Simulation summary

| Compound | Symmetry | System | expt. | Method | Remark | Result |
|---|---|---|---|---|---|---|
| Ba₂SrHf₃O₉ | Cmmm | N atom occupying an O lattice site (N_O) (site 4 of 4), 1 in every 18 substituted | - | PBE | - | lattice constant a 5.934 Å; lattice parameter b 17.75 Å; cell length c 4.200 Å; mean dopant-site bond length (CN = 2) 2.161 Å; volumetric strain based on volume per atom 0.405 % |
| BeZn₃O₄ | I4̄2m | neutral O monovacancy (V_O), pure-element reservoirs, 32-atom supercell | - | SevenNet-0 (machine-learned potential) | - | formation energy E_f 4.7 eV |
| δ′-LiAl3 | Pm-3m | - | - | PBE | - | calculated band-gap energy 0.0 eV |
| Hg2ZnS2Se | P3m1 | (11-20) surface, 8.3 Å film | - | r2SCAN | - | ionization potential (IP) 5.9 eV |
| alpha-platinum dioxide | P6₃mc | - | PtO2 (P-3m1): band gap = 1.8 eV (nanostructure, quoted from Jin et al.) | HSE06@PBE | - | calculated band-gap energy 2.8 eV |
| ZnCdS₂ | P4̄m2 | - | - | WC | doubtful: it includes the strain energy of another functional's geometry | ΔE_mix vs. F4̄3m ZnS and F4̄3m CdS 15.37 meV per atom |
| RuNiSi₂ | P2₁ | neutral Ru monovacancy (V_Ru), pure-element reservoirs, 32-atom supercell | - | LDA | - | formation energy E_f 2.2 eV |
| PbSi4C5 | R3m | neutral Si vacancy (site 2 of 4), 30-atom cell, from the pure elements | - | vdW-DF-C09 | doubtful: it includes the strain energy of another functional's geometry | formation energy E_f 7.1 eV |
| HfZr₃N₄ | Pm3̄m | C atom occupying a N lattice site (C_N) (next to 6 Zr), 1 in every 32 substituted | - | r2SCAN | - | DOS near EF (about ±0.4 eV) 0.326 states/eV per atom |
| Cd₃S₂Te | C2/m | - | - | PBEsol | - | V/N 22 Å3/atom |
| SnSi2Ge3 | P3m1 | (11-20) surface, 8.1 Å film, hydrogen-capped | - | PBE | - | calculated minimum direct energy gap 1.175 eV |
| α-NaFeO2-type SrHfN2 | R-3m | (11-20) surface, 9.9 Å film | - | PW91 | - | CBM depth below vacuum 1.9 eV |